Calculated properties

Within G0W0 from r2SCAN, with spin-orbit coupling where it matters, at 300 K, gallium sulfide (GaS) [R$\bar{3}$m] (start: r²SCAN, carriers: holes) is found to have a DOS mass of holes m$_{dh}$ from G0W0 quasiparticle bands of 1.07 m_e. Within r²SCAN, LiAg2Ge [Fm-3m] is found to have a magnetic moment per atom of 0.00 μ_B/atom. CaTeO$_3$ [P2$_1$] was studied in HSE, where its calculated electronic band gap equals 4.42 eV. Within r²SCAN, the Y-Pd compound YPd$_4$ [Imma] is found to have an intrinsic resistivity at 300 K of 15.4 μΩ-cm. The (101) surface of TbB2C2 [P4/mbm] was studied in r²SCAN, where its electron work function equals 2.76 eV. Within r2SCAN+rVV10, a (211) slab of Sc-Au compound ScAu [Pm$\bar{3}$m] is found to have a specific surface energy of 1.54 J/m2. Within vdW-DF-cx, thallium telluride (Tl$_2$Te$_3$) [C2/c] is found to have a calculated electronic band gap of 0.25 eV. In the lab, it shows a band gap of 0.68 eV. the Zr-Nb-Al compound ZrNbAl$_6$ [P4/mmm] was studied in r²SCAN, where its bulk modulus B$_0$ equals 122 GPa. Within r²SCAN, Sc$_2$AsS [I4$_1$/amd] (spin-orbit: if heavy) is found to have a r2SCAN electron-phonon resistivity at 300 K in the lowest-resistivity direction, including any SOC correction of 18.65 μΩ-cm, a resistivity anisotropy ρ$_{max}$/ρ$_{min}$ (r2SCAN, with any spin-orbit correction) of 1.05, a phonon-limited resistivity at 77 K from the Ziman formula (r2SCAN, including any spin-orbit correction) of 2.07 μΩ-cm, a (1/ρ)(dρ/dT) of the phonon-limited resistivity at 300 K in r2SCAN with any SOC correction of 0.383 % per K, a τ$_{Drude}$ (300 K, r2SCAN, SOC-corrected where applicable) of 11.1 fs and an unscreened free-carrier plasma energy (r2SCAN meta-GGA, any SOC correction included) of 4.83 eV. the Fe-Co compound Fe$_3$Co$_2$ [R$\bar{3}$m] was studied in r²SCAN, where its volumetric mass density equals 8.29 g/cm³, its ΔE vs. competing phases equals 34 meV/atom, its E$_{coh}$ equals 4.84 eV/atom and its electronic density of states at the Fermi level N(E$_F$) equals 0.42 per eV per atom. Within r²SCAN, DyCuOSe [P4/nmm] is found to have a G-modulus of 41 GPa and an elastic modulus (E) of 108 GPa. Within r2SCAN, from the optical spectrum, zirconium copper silicide (Zr$_3$Cu$_4$Si$_2$) [P$\bar{6}$2m] is found to have a Drude plasma frequency of 2.12 eV. Within AMSET without the carriers' screening of phonons (r2SCAN's bands fitted to HSE06's, with spin-orbit coupling), calcium cadmium oxide (Ca$_3$CdO$_4$) [Pmmn] is found to have a Fröhlich scattering fraction for holes in the impurity-free crystal at 900 K of 97 %, a ratio of the maximum p-type power factor along the best axis to the worst-axis power factor at the same carrier concentration (AMSET, 900 K) of 1000, a doping-optimised p-type AMSET power factor along the most favourable axis at 900 K of 18.1 μW/(cm K²), an electrical conductivity σ computed with AMSET for 10¹⁹ cm⁻³ hole doping at 900 K of 2 S/cm and an AMSET-calculated mobility at 900 K for a hole concentration of 10¹⁹ cm⁻³ of 1 cm²/Vs. Within r²SCAN, the SrCaPrSbO$_6$(110) surface [P$\bar{1}$] is found to have a specific surface energy of 1.15 J/m2. lithium tin selenide (LiSn$_4$Se$_8$) [F$\bar{4}$3m] was studied in r2SCAN+rVV10, where its ΔH$_f$ equals -0.55 eV/atom. KTlGeSe3 [C2/m] was studied in G0W0 from r2SCAN (with r2SCAN's spin-orbit coupling added), where its calculated minimum direct band gap (G0W0+SOC) equals 2.74 eV and its calculated difference between the direct and fundamental band gaps (G0W0+SOC) equals 0.35 eV. the La$_3$CS$_2$(10$\bar{1}$) surface [C2/m] was studied in r²SCAN, where its electron work function equals 2.21 eV. K$_3$SbSe$_3$ [P2$_1$3] was studied in HSE, where its calculated electronic band gap equals 3.10 eV. Within r²SCAN, calcium zinc oxide (Ca$_3$ZnO) [Pm$\bar{3}$m] is found to have a bulk modulus B$_0$ of 52 GPa. the Tb$_3$P$_2$S(103) surface [Immm] was studied in r²SCAN, where its specific surface energy equals 0.81 J/m2. Within r2SCAN+U, iron titanium oxide (FeTiO$_3$) [Cc] is found to have a volumetric mass density of 4.79 g/cm³ and a ΔE vs. competing phases of 25 meV/atom. Experiment gives FeTiO3 (ilmenite, R-3) a density of 4.7 g/cm³ (specific gravity). Sc3Ge [Pm-3m] was studied in r²SCAN, where its bulk modulus B$_0$ equals 72 GPa. Within r²SCAN, the Ta-Nb compound Ta$_3$Nb$_2$ [I4/mmm] is found to have a bulk modulus B$_0$ of 192 GPa. Within r2SCANh, RbLaO2 [R-3m] is found to have a magnetic moment per atom of 0.00 μ_B/atom. Within GGA-PBEsol, TiO [P-62m] is found to have an electron-phonon resistivity at 300 K along the direction of highest conductivity of 23.40 μΩ-cm, a ratio of the largest to the smallest principal resistivity of 1.01, a phonon-limited electrical resistivity at 77 K from the Ziman formula of 1.47 μΩ-cm, a phonon-limited temperature coefficient of resistivity α (300 K) of 0.459 % per K, a Drude transport lifetime τ$_{tr}$ at T = 300 K of 49.1 fs and a Drude plasma frequency ω$_p$ from PBEsol of 2.06 eV. Hg$_3$HfTe$_2$Cl$_6$ [P2$_1$/c] was studied in HSE06, with r2SCAN's spin-orbit correction, where its calculated band gap energy E$_g$ of the photodiode material equals 3.80 eV. Ho2Ni5B4 [C2/m] was studied in Meep, on r2SCAN, where its ER of the wire-grid polarizer (WGP) at 365 nm equals 24.8 dB and its wire-grid polarizer transmittance at 365 nm equals 65 %. Fe7Pt6 [R-3m] was studied in r²SCAN, where its maximum local moment m$_{max}$ equals 3.01 Bohr magnetons, its magnetic polarization J equals 1.47 T, its absolute spin polarisation at the Fermi level equals 53 % and its energy change from FM to the most stable non-FM ordering equals 28 meV per magnetic atom. Within Boltzmann equation in r2SCAN+U, calcium vanadium oxide (Ca$_2$V$_3$O$_8$) [C2/m] is found to have a r2SCAN+U coherence fraction κ$_C$/(κ$_P$ + κ$_C$) at 300 K of 10.1 % and a mean relative phonon linewidth at 300 K (r2SCAN+U) of 3.5 %. Within r²SCAN, epsilon-W$_2$C is found to have a G-modulus of 175 GPa and an elastic modulus (E) of 451 GPa. Experimentally, W2C (P-31m) has a Young's modulus of 444 GPa (polycrystal, extrapolated to zero porosity from the density dependence). Within r2SCAN+rVV10, a (10$\bar{1}$2) slab of cadmium selenide (CdSe) [P6$_2$22] is found to have an ionization potential of 5.95 eV. When CdSe (phase not stated) is measured, the ionisation energy is 6.62 eV (photothreshold). Within r2SCAN+rVV10, Cd$_4$Te$_3$S [Pmm2] is found to have a bulk modulus B$_0$ of 46 GPa.